DFT results

Calculations on Mn2AgAl (P4/mmm) with DFT-PBE (remark: not the ground state; doubtful) yield a bulk elastic modulus of 86 GPa. Calculations on Al4 As1 P2 Sb1 (Cm, no. 8) with PET-OMAD-S+D3(BJ) (machine-learned potential) yield a bulk elastic modulus of 73 GPa. Calculations on Al4 P1 Sb3 (Amm2, no. 38) with PET-OMAD-S (machine-learned potential) yield a bulk elastic modulus of 57 GPa. With DFT-PBE, we obtain for Hg1 Se1 Te1 Zn1 (P3m1, no. 156) a bulk elastic modulus of 42 GPa. Calculations on AlInP2 (P-4m2) with PBE+D4 yield a bulk elastic modulus of 77 GPa. Calculations on NbWMo2S8 (niobium tungsten molybdenum sulfide) (P-6m2, no. 187) with PBE+D3(BJ) yield a bulk elastic modulus of 62 GPa. With SevenNet-0 (machine-learned potential), we obtain for Mg2 N4 Si1 Sn1 (Pc, no. 7) a bulk elastic modulus of 142 GPa. With EAM (force field), we obtain for FeCo2Pd5 intermetallic (Pm, no. 6) a bulk elastic modulus of 194 GPa. Calculations on Ca1 Mg1 O6 Si2 (R-3, no. 148) with MACE-MPA-0 (machine-learned potential) yield a bulk elastic modulus of 126 GPa. As measured, Ca1 Mg1 O6 Si2 (clinopyroxene, C2/c) has a bulk modulus of 113 GPa (elasticity measurement). With PET-MAD-S 1.6+D3(BJ) (machine-learned potential), we obtain for Al2 As2 B3 P3 (Cm, no. 8) a bulk elastic modulus of 107 GPa. With PET-OMat-S (machine-learned potential), we obtain for DyLuZn17 (R3m) a bulk elastic modulus of 79 GPa. Calculations on RuFe2 intermetallic (Fmmm, no. 69) with PET-OMat-S (machine-learned potential) yield a bulk elastic modulus of 169 GPa. With SevenNet-0 (machine-learned potential), we obtain for SnPbZr6O8F12 (F-43m) a bulk elastic modulus of 145 GPa. With MACE-MPA-0+D3(BJ) (machine-learned potential), we obtain for Ge1 Ni4 Si3 Ti4 (P-43m, no. 215) a bulk elastic modulus of 157 GPa. Calculations on Al1 As3 Ga5 P3 (Pm, no. 6) with GFN1-xTB (tight binding) yield a bulk elastic modulus of 63 GPa. With PET-OMat-S (machine-learned potential), we obtain for hawleyite (CdS) a bulk elastic modulus of 54 GPa. Measurements on CdS (greenockite, P63mc) find a bulk modulus of 62.7 GPa (single crystal, 298 K, adiabatic). With rigid-ion Morse (force field), we obtain for O3 Si1 Zn1 (R32, no. 155) a bulk elastic modulus of 220 GPa. Experimentally, O3 Si1 Zn1 (ilmenite) has a bulk modulus of 216 GPa (K' assumed 4, static compression XRD). With GFN1-xTB (tight binding), we obtain for GaP (gallium phosphide) a bulk elastic modulus of 69 GPa. Measurements on it find a bulk modulus of 89 GPa (cubic). Calculations on In4AlAs5 (indium aluminum arsenide) (I-4m2, no. 119) with PET-OMat-S+D3(BJ) (machine-learned potential) yield a bulk elastic modulus of 57 GPa. With PET-MAD-S 1.6+D3(BJ) (machine-learned potential), we obtain for ZrTiS6 (zirconium titanium sulfide) (Pm, no. 6) a bulk elastic modulus of 39 GPa. Calculations on Hf8C5N (C222) with PET-OMat-S (machine-learned potential) yield a bulk elastic modulus of 198 GPa. Calculations on As2 In6 P3 Sb1 (P31m, no. 157) with WC yield a bulk elastic modulus of 58 GPa. With DFT-PBEsol, we obtain for Al2 As1 Sb1 (Pmm2, no. 25) a bulk elastic modulus of 61 GPa. Calculations on Mg3SnSe4 (magnesium tin selenide) (Pm-3m, no. 221) with MACE-MPA-0 (machine-learned potential) yield a bulk elastic modulus of 58 GPa.